Al<sub>2</sub>BiP (I-42d, no. 122)
functional: HSE06+D3
calculated E<sub>g</sub>: 1.4 eV

LiZn<sub>2</sub>InTe<sub>4</sub> (I-42m, no. 121)
functional: HSE06
calculated E<sub>g</sub>: 2.2 eV

Tl<sub>5</sub>TiF<sub>9</sub> (Pmc2<sub>1</sub>, no. 26)
functional: DD-r²SCANH with spin-orbit coupling
calculated E<sub>g</sub>: 5.2 eV

BiGaO3 (Pc)
functional: DD-r²SCANH with spin-orbit coupling
calculated E<sub>g</sub>: 3.9 eV

Ni(BrO<sub>3</sub>)<sub>2</sub> (P2<sub>1</sub>, no. 4)
functional: r²SCAN+U
calculated E<sub>g</sub>: 3.7 eV

Li<sub>5</sub>Si<sub>2</sub>B<sub>12</sub> (C2, no. 5)
functional: HSE06
calculated E<sub>g</sub>: 0.0 eV

Sc3Al5O12 (Ia-3d)
functional: HSE06
calculated E<sub>g</sub>: 5.9 eV

Cu<sub>3</sub>Hg<sub>2</sub>Ga<sub>3</sub>Ge<sub>4</sub>Te<sub>16</sub> (P2, no. 3)
functional: HSE06
calculated E<sub>g</sub>: 0.7 eV

YAl<sub>7</sub>N<sub>8</sub> (Cm, no. 8)
functional: DD-r²SCANH with spin-orbit coupling
calculated E<sub>g</sub>: 5.4 eV

In3GaN4 (Cm)
functional: HSE06
calculated E<sub>g</sub>: 1.1 eV

K<sub>2</sub>MgHgCdTe<sub>4</sub> (I222, no. 23)
functional: HSE06
calculated E<sub>g</sub>: 2.1 eV

Fe8Os8Al28Si3 (P2)
functional: HSE06
calculated E<sub>g</sub>: 0.0 eV

ZnGa<sub>2</sub>Te<sub>4</sub> (I-42m, no. 121)
functional: HSE06
calculated E<sub>g</sub>: 1.3 eV
experimental value: ZnGa2Te4 (phase not stated): band gap = 1.35 eV (298 K, structure uncertain)

Rb<sub>4</sub>Hf<sub>4</sub>Ge<sub>3</sub>O<sub>16</sub> (R3m, no. 160)
functional: r²SCANh
calculated E<sub>g</sub>: 4.3 eV

InGa<sub>3</sub>O<sub>6</sub> (R3, no. 146)
functional: HSE06
calculated E<sub>g</sub>: 3.9 eV
experimental value: In0.5Ga1.5O3 (alloy, monoclinic beta-Ga2O3 type (dominant), C2/m): band gap = 4.55 eV (film)

SiSe (Cmc2<sub>1</sub>, no. 36)
functional: HSE06
calculated E<sub>g</sub>: 1.0 eV

SiCH3 (P-3, No. 147)
functional: HSE06
calculated E<sub>g</sub>: 2.3 eV

Li<sub>2</sub>CaTiO<sub>4</sub> (I-42m, no. 121)
functional: HSE06
calculated E<sub>g</sub>: 6.4 eV

CdInPS (Pmn2<sub>1</sub>, no. 31)
functional: HSE06
calculated E<sub>g</sub>: 1.5 eV

Cs<sub>2</sub>MgCdBr<sub>6</sub> (Fm-3m, no. 225)
functional: HSE06
calculated E<sub>g</sub>: 2.9 eV

YAgO<sub>2</sub> (R-3m, no. 166)
functional: HSE06
calculated E<sub>g</sub>: 3.8 eV

TiMoC<sub>2</sub> (P6<sub>3</sub>/mmc, no. 194)
functional: HSE06
calculated E<sub>g</sub>: 0.0 eV

Ta<sub>2</sub>As (Pnnm, no. 58)
functional: r²SCAN+rVV10
calculated E<sub>g</sub>: 0.0 eV

BiSbS<sub>3</sub> (Pnma, no. 62)
functional: HSE06+D3
calculated E<sub>g</sub>: 1.8 eV

PbPtS<sub>3</sub> (Pnma, no. 62)
functional: HSE06
calculated E<sub>g</sub>: 0.8 eV

Th6Ni5Bi8 (I-4)
functional: r²SCAN
calculated E<sub>g</sub>: 0.6 eV

NdWN<sub>3</sub> (Pna2<sub>1</sub>, no. 33)
functional: r²SCANh
remark: 4f levels left out
calculated E<sub>g</sub>: 1.9 eV

Dy<sub>3</sub>O<sub>4</sub>F (R-3m, no. 166)
functional: HSE06
remark: 4f levels left out
calculated E<sub>g</sub>: 5.9 eV

BaBe<sub>2</sub>Si<sub>2</sub>O<sub>7</sub> (Pmn2<sub>1</sub>, no. 31)
functional: HSE06
calculated E<sub>g</sub>: 7.6 eV

Tb<sub>2</sub>MnO<sub>4</sub>(PO<sub>4</sub>) (I-4m2, no. 119)
functional: HSE06
remark: 4f levels left out
calculated E<sub>g</sub>: 3.2 eV

GaGe<sub>8</sub>As (Imm2, no. 44)
functional: HSE06
calculated E<sub>g</sub>: 0.7 eV

RbKSnSi<sub>3</sub>As<sub>6</sub> (C2/c, no. 15)
functional: HSE06
calculated E<sub>g</sub>: 1.2 eV